First-principles data

Formula & Space group & System & measured & Functional & Remark & Result \\
\hline
Al$_{4}$Ir$_{5}$Mn & #123 & - & - & MACE-MPA-0 (machine-learned potential) & - & formation energy per atom -0.81 eV/atom \\
HfZr2TiN4 & Fmmm & - & - & HSEsol & - & N(E) within ~0.4 eV of E$_{F}$ 0.296 states/eV per atom \\
AgCoRu & #25 & same cell size and shape as RuIrCo & - & LDA (VWN) & - & net magnetic moment μ 0.53 μB/atom \\
RhTi$_{2}$ & #139 & under 10 GPa & - & DFT (LDA) & - & volume per atom 13.8 A^3/atom \\
PtHg4Cu3 & Pmmm & - & - & r2SCAN+SOC & doubtful: it includes the strain energy of another functional's geometry & formation energy per atom 0.09 eV/atom \\
GeMn$_{5}$ & #155 & - & - & WC & not the ground state & net magnetic moment μ 0.28 μB/atom \\
Sn3Si4Ge7 & R3m & R3m order with 29% unlike pairs & - & BLYP & - & N(E) within ~0.4 eV of E$_{F}$ 0.063 states/eV per atom \\
C48H20Cl4 & P-1 & at 2 GPa & - & DD-r2SCANH & - & computed minimum direct band gap 3.253 eV \\
PtRh$_{5}$ & #189 & - & - & DFT-HSE06 & - & N(E) within ~0.2 eV of E$_{F}$ 1.470 states/eV per atom \\
FeGa$_{5}$Ta & #123 & ε$_{biax}$ = -2.25% in the (001) plane & - & DFT (LDA) & - & strain energy E$_{s}$ 9.451 meV per atom; average in-plane stress (σ$_{xx}$ + σ$_{yy}$)/2 (tensile > 0) -4.944 GPa \\
β-quartz silicon(IV) oxide & - & - & volume = 13.23 Å³/atom (diffraction) & DFT-r2SCAN & - & volume per atom 13.7 A^3/atom \\
Ba$_{2}$CaSb$_{2}$ & #164 & - & - & HSE06+SOC & - & computed minimum direct band gap 1.016 eV \\
carbon dioxide-III & #64 & ε$_{biax}$ = +1.5% in the (010) plane & - & PET-MAD-S 1.6+D3(BJ) (machine-learned potential) & - & lowest zone-center optical phonon frequency (negative if imaginary) 52.20 cm-1 \\
Se$_{5}$Sn$_{3}$Te & #146 & - & - & r2SCAN+D3(BJ) & - & volume per atom 27.4 A^3/atom \\
S$_{2}$Sb$_{2}$Se & #58 & - & - & DFT-PBEsol & - & volume per atom 26.3 A^3/atom \\
Cr$_{2}$MoS$_{2}$Se$_{4}$ & #156 & - & - & rVV10 & - & formation energy per atom -0.57 eV/atom \\